DFT results

In2Ga3As5 (space group R3m) by r2SCAN0 -> calculated smallest valence-to-conduction band gap at the same k-point 1.448 eV [expt.: Ga0.6In0.4As (alloy, F-43m): band gap = 0.9 eV (polycrystal, direct, n-type, extrapolated to 0 K, optical absorption)]
TaWS4 (space group P-6m2), uniaxial strain ε = -0.8% along [11-20] by PBE+D3(BJ) -> N(E) within ~0.2 eV of E_F 0.386 states/eV per atom, energy relative to the unstrained structure 0.773 meV atom⁻¹, uniaxial stress (tension positive) -1.622 GPa
CoPt2Ni (space group Pmmm) by EAM (force field) -> K_0 224 GPa
Ga3AlO6 (space group R3), +1.5% strain along [0001], no Poisson relaxation by PBEsol -> energy relative to the unstrained structure 2.172 meV atom⁻¹, uniaxial stress (tension positive) 5.378 GPa
Si by rVV10 -> K_0 87 GPa [expt.: bulk modulus = 98 GPa (cubic diamond, 298 K)]
WC-type MoP, under biaxial strain of +2% in the (10-10) plane by SevenNet-l3i5 (machine-learned potential) (remark: without LO-TO splitting) -> highest optical phonon frequency at Γ 361 1/cm [expt.: unstrained MoP (P-6m2): highest zone-centre phonon = 409 cm⁻¹ (single crystal, Raman at room temperature)]
SnSiGe2 (space group P-4m2), uniaxial strain ε = +3.6% along [001] by PET-MAD-S 1.6 (machine-learned potential) -> volume per atom 25 Å^3/atom
RuCoIr2Si8 (space group P2/m), keeping the RuCoNi2Si8 lattice by PBE -> N(E) within ~0.4 eV of E_F 0.388 states/eV per atom
CdSnO2, 2D sheet, keeping the PbSnO2 lattice by HSE06@PBE -> valence band maximum below the vacuum level 5.0 eV
HfSnS2Se2, 2D sheet by r²SCAN (remark: doubtful) -> electron affinity 6.2 eV
Cs2PbGeI6 (space group Fm-3m) by PBEsol -> volume per atom 44 Å^3/atom
cubic ZrO2 (space group Fm-3m) by PBEsol -> calculated E_gap 3.3 eV [expt.: band gap = 5.8 eV (cubic fluorite, indirect)]